Sn7Ge3Si6 (Pm) (+3% biaxial strain in the (010) plane) was studied in LDA, where its theoretical band gap equals 0.0 eV.
In experiments on Se (P3121), the band gap is 1.86 eV. Within r2SCAN+D3(BJ), Se (P3_121) (remark: doubtful: it relaxed to a cell whose proportions differ from the given one's by over 8%) is found to have a theoretical band gap of 1.1 eV.
Hf3ZrO8 (Pmm2) (at 6 GPa) was studied in PBE, where its theoretical band gap equals 4.5 eV.
In the lab, unstrained YTaO4 (phase not stated) shows an optical gap of 5.1 eV (absorbance spectrum). Within HSE06@PBE, YTaO4 (P-4m2) (with the lattice vectors of InTaO4) is found to have a theoretical band gap of 4.4 eV.
In the lab, Al0.25Ga0.75N (alloy, amorphous) shows an optical gap of 4.1 eV (film, from transmission cutoff near 300 nm, UV-visible transmission). Ga3AlN4 (Pm) (at 5 GPa) was studied in HSE06@PBE, where its theoretical band gap equals 4.0 eV.
In the lab, unstrained CdZnSe2 (alloy, F-43m) shows a band gap of 2.1 eV (experimental value quoted from Adachi's 2009 compilation). CdZnSe2 (R3m) (with the lattice vectors of MgZnSe2) was studied in HSE06@PBE, where its theoretical band gap equals 1.7 eV.
When unstrained Gd2O3 (Ia-3) is measured, the band gap is 5.5 eV. Within PBEsol, Gd2O3 (P-3m1) (on the lattice of La2O3) is found to have a theoretical band gap of 2.6 eV.
Al3NP2 (I-4m2) was studied in HSE06, where its theoretical band gap equals 1.6 eV.
Within HSE03, Ge3As4 (P6_3/m) is found to have a theoretical band gap of 0.0 eV.
Measurements on MgSiO3 (enstatite, Pbca) find a band gap of 8.8 eV (300 K, normal-incidence specular reflectance). akimotoite (MgSiO3) was studied in WC, where its theoretical band gap equals 6.2 eV.
Within r2SCAN, WMoTe4 (P-6m2) ((0001) biaxial strain, ε∥ = +3%, ε⊥ = 0) is found to have a theoretical band gap of 0.6 eV.
Within PBE, Ge2Si3 (R3m) is found to have a theoretical band gap of 0.4 eV.
Within PBE, GeAlAsSe (P4/mmm) is found to have a theoretical band gap of 0.0 eV.
InBP2 (P-4m2) ((001) biaxial strain, ε∥ = +4.5%, ε⊥ = 0) was studied in r2SCAN+D4, where its theoretical band gap equals 0.2 eV.
SiGeO4 (P2_1/c) was studied in PBEsol+D3(BJ), where its theoretical band gap equals 3.1 eV.
BaPbTiSnO6 (Aem2) was studied in HSEsol, where its theoretical band gap equals 4.1 eV.
gamma-ZrH was studied in PBE, where its theoretical band gap equals 0.0 eV.
MoReS3Se (P3m1) (+3% axial strain in the [1-100] direction) was studied in rev-vdW-DF2, where its theoretical band gap equals 0.0 eV.
Within HSEsol, a 2D sheet of AgF2 is found to have a theoretical band gap of 0.0 eV.
W2S3Se (P3m1) was studied in PBEsol, where its theoretical band gap equals 0.8 eV.
As measured, SrHfO3 (cubic perovskite, Pm-3m) has a band gap of 6.1 eV. SrHfO3 (P4/mbm) was studied in mBJ, where its theoretical band gap equals 5.3 eV.
Within PW91, SrLaCoO4 (Cmcm) is found to have a theoretical band gap of 0.0 eV.
Within PBEsol, NbTi3O8 (C2/m) (-1.2% isotropic strain within the (001) plane) is found to have a theoretical band gap of 0.0 eV.
Measurements on unstrained TaAl (phase not stated) find a band gap of 0 eV (metallic, no gap). Within PBE, TaAl (P4/mmm) (-1% axial strain in the [001] direction) is found to have a theoretical band gap of 0.0 eV.